DFT results

- Co₄Zr₃Ge₄ in C2/m: LDA electronic DOS in a window of about ±0.4 eV centered on the Fermi energy 0.770 states/eV per atom
- CuAg₂Mg₄ in R3̄m: AM05 electronic DOS in a window of about ±0.4 eV centered on the Fermi energy 0.334 states/eV per atom
- AuPd₄ in Immm, neutral palladium on the gold site, 35-atom cell, Pd-rich: r2SCAN+SOC (remark: doubtful: it includes the strain energy of another functional's geometry) ΔEf 0.0 eV
- Pd6CuAl2 in Fmmm: r2SCAN+D3(BJ) mean atomic volume 14 Å³ per atom
- ZrNbCo4 in F-43m, neutral Nb vacancy, 24-atom cell: TM electronic DOS in a window of about ±0.4 eV centered on the Fermi energy 1.231 states/eV per atom, spin polarization around the Fermi energy -26.70 %, net magnetic moment of the simulation cell (spin only) 13.21 μ_B, maximum site-projected spin moment 1.305 μ_B
- Al₂CuNi in Cm, neutral vacant aluminum site (next to 9 Al and 3 Ni), 36-atom cell, from the pure elements: SOGGA (remark: doubtful: it includes the strain energy of another functional's geometry) ΔEf 1.7 eV
- MnHgF₆ in R3̄, neutral vacant fluorine site, 32-atom cell: r2SCAN+rVV10 theoretical widest gap in the density of states around EF 1.421 eV, theoretical ε(lowest unoccupied) − ε(highest occupied) 1.421 eV
- Ruddlesden–Popper Ti₂Sr₃O₇, lutetium-for-strontium substitution (12-fold site), 1 in 6: B1WC (remark: doubtful) theoretical widest gap in the density of states around EF 3.053 eV, net magnetic moment of the simulation cell (spin only) 0.000 μ_B, maximum site-projected spin moment 0.000 μ_B [observed: undoped Ti2Sr3O7 (I4/mmm): band gap = 3.14 eV (powder, UV-visible diffuse reflectance)]
- NiPdGe in P4/nmm, arsenic-for-nickel substitution, 1 in 8: HSE06 substitution energy 3.5 eV
- PdMo₂V₃ in P4/mmm: PBEsol mean atomic volume 14 Å³ per atom
- NbTaHfC₃ in P4mm, neutral vacant carbon site (next to 1 Hf, 4 Nb and 1 Ta), 48-atom cell, from the pure elements: HSE06 (remark: doubtful: it includes the strain energy of another functional's geometry) ΔEf 0.5 eV
- PtFeHf₂Sb₂ in I4̄2d, (1 1 0) surface, 4.4 Å film: r2SCAN electron affinity (EA) 3.9 eV
- Fe4CoNi3Pt4 in Imm2: GAM electronic DOS in a window of about ±0.4 eV centered on the Fermi energy 0.707 states/eV per atom, spin polarization around the Fermi energy -60.11 %, maximum site-projected spin moment 3.179 μ_B
- ScIrCoGa in F-43m, (110) surface, 10.7 Å film: HSE06 theoretical band gap 0.0 eV
- tristrontium aluminate in I4/mmm, (1 0 1) surface, 7.4 Å film: r2SCAN+D4 surface energy per unit area 1.2 J m⁻²
- TiNi2Ga in P4/mmm, neutral Ni-on-Ti antisite, 32-atom cell, from the pure elements: PBEsol ΔEf 0.5 eV
- LaPtPdAl2 in P4/nmm, neutral Pt vacancy, 30-atom cell: HSE06 electronic DOS in a window of about ±0.4 eV centered on the Fermi energy 0.555 states/eV per atom
- Y₄AsTe₃ in Cmmm: r2SCAN cell length a 8.703 angstrom, lattice parameter b 12.20 angstrom, c-axis lattice parameter 4.266 angstrom
- CuRuBr6 in C2/m, sheet, 2 layers: r2SCAN+D3(BJ) (remark: doubtful) theoretical band gap 0.4 eV
- Bi2InSe4I in C2/m, neutral Kr interstitial, 24-atom cell: r2SCAN largest displacement of a host atom 1.374 angstrom
- PbFe₂SrBa₂O₉ in P3̄m1: LAK magnetic moment per atom 0.5 μB/atom
- AuZr₄Ge in P4/mcc, (1 0 1) surface, 8.4 Å film: r2SCAN electronic DOS in a window of about ±0.2 eV centered on the Fermi energy 0.948 states/eV per atom
- Ba2MgSO6 in Fm-3m, (110) surface, 5.5 Å film: optB88-vdW ionisation energy 4.4 eV
- Zn₃Cd₂Se₅ in R3m, (112̄0) surface, 4.1 Å film: HSE06 surface energy per unit area 0.2 J m⁻²